At the r²SCAN+rVV10 level, matlockite-type BaIF [P4/nmm, no. 129] shows a formation energy from the elements of -3.24 eV/atom.
According to r²SCAN+rVV10, PbSnCl2 [R-3m, no. 166] has a formation energy from the elements of -0.58 eV/atom.
At the DFT (r2SCAN) level, Cs2CaH4 [I4/mmm, no. 139] shows a formation energy from the elements of -0.45 eV/atom.
According to DFT (r2SCAN), CaAg2 [Fd-3m, no. 227] has a formation energy from the elements of -0.25 eV/atom. Experimentally, CaAg2 (KHg2 type, Imma) has a formation enthalpy of -72.31 kJ/mol (solution calorimetry).